compound & symmetry & method & calculated E$_g$ [eV] & measured \\
\hline
orthorhombic cadmium zinc sulfide CdZnS$_2$ & Pmn2$_1$ & r2SCAN+rVV10 & 1.91 & - \\
Th3N4 & R-3m & DD-RSH-CAM with spin-orbit coupling & 2.40 & band gap 1.7 eV \\